Computed values

F6GeInNa [P312] | DFT (PBEsol) | me*: 0.61 m_e
Ca3Cl2IIn3S3 [Cm] | DFT (LDA) (remark: doubtful) | me*: 1.09 m_e
La2NiTe [R-3m] | PET-OMat-S (machine-learned potential) | mean atomic volume: 29.8 A^3/atom
chalcopyrite P2SiZn [I-42d], (100) plane strained biaxially by +2%, remaining dimensions unchanged | hybrid DFT (HSE06) | computed E_gap: 2.11 eV [experimental value: unstrained P2SiZn (chalcopyrite, I-42d): band gap = 2.17 eV]
ZnO2 [Pa-3] | hybrid DFT (HSE06) | computed E_gap: 4.46 eV [experimental value: ZnO2 (Pa-3): band gap = 4.6 eV (nanostructure, optical absorption)]
GePdTi [P-62m], (0001) plane strained biaxially by +3.6%, remaining dimensions unchanged | DFT (PBEsol) | lowest optical phonon frequency at Γ (imaginary shown as negative): 71.98 cm^-1
rhombohedral Bi | BEEF-vdW | lowest optical phonon frequency at Γ (imaginary shown as negative): 81.93 cm^-1
Pb5SrTe6 [C2/m], under biaxial strain of +1.5% in the (010) plane | DFT (r2SCAN) | longest Sr bond length in the first coordination shell: 3.368 Å | ε⊥ (normal to the (010) plane): -1.050 %
AsBiPSbSc4 [P2/m] | PET-MAD-S 1.6 (machine-learned potential) | G_Hill: 50.27 GPa | Hill-averaged Young's modulus: 123.5 GPa | max. Γ phonon freq. (computed cell): 277.6 cm^-1 | mixing energy relative to Sc4AsSb2Bi and Sc4AsP2Bi in the P2/m structure: 75.02 meV atom⁻¹ | Poisson's ratio (Hill): 0.228 | longitudinal acoustic velocity (polycrystalline average): 5.065 km s⁻¹
BiI6Rh [C2], uniaxial [100] strain of -0.75% | r²SCAN+D3(BJ) | longest I bond length in the first coordination shell: 3.051 Å | average lateral strain: 0.182 %
HfNbNi [Ima2] | hybrid DFT (HSE06) | computed E_gap: 0.00 eV
LiCdInSe3 [Cm] | hybrid DFT (HSE06) | computed E_gap: 2.03 eV
HfRhBi [F-43m] | DFT (LDA) | mean atomic volume: 20.8 A^3/atom
AtH2Na3 [I4/mmm] | rev-vdW-DF2 | mean atomic volume: 21.6 A^3/atom
AcN4VZn2 [I-42m] | DFT (PBEsol) | lowest optical phonon frequency at Γ (imaginary shown as negative): 134.7 cm^-1 | ⟨ε∞⟩: 9.355 | long-wavelength refractive index n∞ averaged over polarisation directions: 3.059
infinite-layer CaCuO2 | DFT (r2SCAN) | mean atomic volume: 11.6 A^3/atom